Y2NiCoO6 in R-3 | r²SCAN+U | shear modulus 59.1 GPa | Young's modulus 160 GPa | Poisson ratio 0.35 | density 6.13 g/cm³ | hydrostatic bulk modulus 179 GPa | universal anisotropy index 2.0
La2Rh6Sb in C2/m | r2SCAN | shear modulus 46.8 GPa | Young's modulus 127 GPa | Poisson ratio 0.35 | density 9.91 g/cm³ | hydrostatic bulk modulus 143 GPa | universal anisotropy index 0.52
Ba2CuZn2P3 in P63/mmc | r2SCAN | shear modulus 42.6 GPa | Young's modulus 105 GPa | Poisson ratio 0.23 | density 5.17 g/cm³ | hydrostatic bulk modulus 64.5 GPa | universal anisotropy index 0.06
As2Se in P-3m1 | r²SCAN+rVV10 | shear modulus 25.2 GPa | Young's modulus 62.4 GPa | Poisson ratio 0.24 | density 5.54 g/cm³ | hydrostatic bulk modulus 28.9 GPa | universal anisotropy index 3.5
YMg8Ni4 in I4/mmm | r2SCAN | shear modulus 31.3 GPa | Young's modulus 81.7 GPa | Poisson ratio 0.31 | density 3.81 g/cm³ | hydrostatic bulk modulus 70.4 GPa | universal anisotropy index 1.5
aluminium arsenate in I-4 | r2SCAN | shear modulus 19.2 GPa | Young's modulus 45.0 GPa | Poisson ratio 0.17 | density 2.82 g/cm³ | hydrostatic bulk modulus 22.1 GPa | universal anisotropy index 0.82; vs experiment: AlAsO4 (low-quartz type, P3121): bulk modulus = 36 GPa (single crystal, single-crystal X-ray diffraction in diamond-anvil cell); AlAsO4 (trigonal, P3121): density = 3.25 g/cm³ (298 K)
Y2CuGe2O8 in Cm | r2SCAN | shear modulus 36.1 GPa | Young's modulus 97.3 GPa | Poisson ratio 0.35 | density 5.52 g/cm³ | hydrostatic bulk modulus 92.5 GPa | universal anisotropy index 10
La4GaSe3 in Pm-3m | r²SCAN+rVV10 | shear modulus 39.3 GPa | Young's modulus 99.1 GPa | Poisson ratio 0.26 | density 6.23 g/cm³ | hydrostatic bulk modulus 68.6 GPa | universal anisotropy index 1.6